Computed values

In2GaAs2Sb in Imm2 was studied in PET-OMat-S (machine-learned potential), where its lowest zone-center optical phonon frequency (negative if imaginary) equals 52.57 1/cm.

Within PET-OMat-S (machine-learned potential), InB3N4 in P-6m2, #187 is found to have a lowest zone-center optical phonon frequency (negative if imaginary) of -583.8 1/cm.

In the lab, unstrained SiO2 (α-quartz, P3121) shows an electronic permittivity of 2.4. alpha-quartz SiO2 (-2% uniaxial strain along [0001]) was studied in PBEsol, where its lowest zone-center optical phonon frequency (negative if imaginary) equals 125.1 1/cm and its ε∞ (isotropic average) equals 2.499.

LiC in Immm, #71 (+3% biaxial strain in the (001) plane) was studied in MACE-MPA-0 (machine-learned potential), where its lowest zone-center optical phonon frequency (negative if imaginary) equals 266.9 1/cm.

A two-dimensional structure of CdI2 (+4% biaxial strain in its plane) was studied in r2SCAN, where its lowest zone-center optical phonon frequency (negative if imaginary) equals 48.32 1/cm.

Within vdW-DF-C09, MgCl2 in Pnnm, #58 is found to have a lowest zone-center optical phonon frequency (negative if imaginary) of 90.53 1/cm.

When unstrained KZnF3 (Pm-3m) is measured, the electronic permittivity is 2.17 (single crystal, infrared reflectivity at room temperature) and the refractive index is 1.53 (at 589 nm). Within r2SCAN, KZnF3 fluoroperovskite (-0.8% uniaxial strain along [001]) is found to have a lowest zone-center optical phonon frequency (negative if imaginary) of 133.2 1/cm, an ε∞ (isotropic average) of 2.272, a directionally averaged long-wavelength refractive index of 1.508 and a birefringence (ne − no) of -0.001.

Within MACE-MPA-0 (machine-learned potential), CsReS4 in I41/amd, #141 is found to have a lowest zone-center optical phonon frequency (negative if imaginary) of -29.08 1/cm.

V4ZnPbC2 in P-6m2, #187 was studied in MACE-MPA-0 (machine-learned potential), where its lowest zone-center optical phonon frequency (negative if imaginary) equals 56.33 1/cm.

Within PET-OMat-S (machine-learned potential), NbSiC2 in P3m1, #156 is found to have a lowest zone-center optical phonon frequency (negative if imaginary) of 44.18 1/cm.

Within PBEsol, CSi3 in R3m, #160 is found to have a lowest zone-center optical phonon frequency (negative if imaginary) of 132.5 1/cm.

Within MACE-MPA-0 (machine-learned potential), MgY2O4 in I4/mmm, #139 is found to have a lowest zone-center optical phonon frequency (negative if imaginary) of -102.9 1/cm.